DFT results

TiN [Cm] by PET-OMat-S (machine-learned potential) -> atomic volume 11 Å^3/atom [experiment: TiN (Fm-3m): volume = 9.49 Å³/atom (diffraction)]
AlAsO4 [I-4] by GGA-PBEsol -> atomic volume 16 Å^3/atom [experiment: AlAsO4 (P3121): volume = 13.63 Å³/atom (293 K, diffraction)]
YScC [P2/m], uniaxial strain ε = +0.8% along [010] by HSE -> atomic volume 20 Å^3/atom
cubic Laves phase TaCr2, (111) plane strained biaxially by +1.5% by r²SCAN -> atomic volume 14 Å^3/atom [experiment: unstrained TaCr2 (P63/mmc): volume = 14.11 Å³/atom (diffraction)]
TiNbMoCu [F-43m], (001) plane strained biaxially by +1% by r²SCAN -> atomic volume 16 Å^3/atom
BrCl [Cm] by HSE06+D3(BJ) -> atomic volume 33 Å^3/atom
CaCu [Cmcm] by vdW-DF-cx -> atomic volume 23 Å^3/atom
In2Ga2AsSb3 [Pmm2], (100) plane strained biaxially by -1% by SevenNet-0 (machine-learned potential) -> atomic volume 31 Å^3/atom
In4HgSeTe2 [P2/m] by HSEsol -> atomic volume 27 Å^3/atom
Ga3AlN2Sb2 [R3m] by HISS -> atomic volume 19 Å^3/atom
Mn4Fe3Ni [P4/mmm] by GGA-PBEsol -> atomic volume 11 Å^3/atom
TaNb5C3 [R3] by GGA-PBEsol -> atomic volume 14 Å^3/atom
Mg3Sc2Au2Zn [P-4m2] by r²SCAN -> atomic volume 19 Å^3/atom
Co3RuAl2 [P4mm] by HSE (remark: doubtful) -> atomic volume 13 Å^3/atom
Cu2SiS3 [Imm2], (010) plane strained biaxially by -1.5% by HSE -> atomic volume 17 Å^3/atom
NiAl2 [Fm-3m] by HSE -> atomic volume 15 Å^3/atom
ZrTi2Se6 [P-3m1], uniaxial strain ε = -3.6% along [1-100] by rVV10 -> atomic volume 23 Å^3/atom
Al3PAs2 [P3m1], (0001) plane strained biaxially by +2.4% by r²SCAN -> atomic volume 23 Å^3/atom
α-NaFeO2-type SrHfN2, (0001) plane strained biaxially by -2% by GGA-PBEsol -> atomic volume 14 Å^3/atom
Sn2PtS3Se3 [P3m1], uniaxial strain ε = -2.4% along [0001] by DFT-LDA (remark: doubtful: it relaxed to a cell whose proportions differ from the given one's by over 8%) -> atomic volume 21 Å^3/atom
ordered Hg0.5Cd0.5S [Cm] by r²SCAN -> atomic volume 26 Å^3/atom
K2SeI4 [I4/mmm] by GGA-PBEsol -> atomic volume 42 Å^3/atom
Co2B [I4/mcm], (001) plane strained biaxially by -0.8% by GGA-PBEsol -> atomic volume 8 Å^3/atom [experiment: unstrained Co2B (I4/mcm): volume = 8.85 Å³/atom (diffraction)]
Ti2ZrVGe2 [P-4m2] by DFT-LDA -> atomic volume 16 Å^3/atom
Mg3Pt2AuGa3 [P-62m] by GGA-PBEsol -> atomic volume 17 Å^3/atom
Na2MnSnI6 [R3] by r²SCAN -> atomic volume 37 Å^3/atom
Be2Cd3SeS4 [Cm] by PET-MAD-S 1.6 (machine-learned potential) -> atomic volume 21 Å^3/atom
TiNbWAl [I-4m2] by mBEEF -> atomic volume 16 Å^3/atom
Zr3TiP2S4 [Pm] by r2SCAN+D3(BJ) -> atomic volume 20 Å^3/atom
SbS2 [C2/m], +0.5% biaxial strain in the (001) plane by SCAN+rVV10 -> atomic volume 23 Å^3/atom
cubic SrHfO3, 10 GPa by vdW-DF-cx -> atomic volume 13 Å^3/atom
Heusler HfPd2Sn [Fm-3m] by HSE -> atomic volume 18 Å^3/atom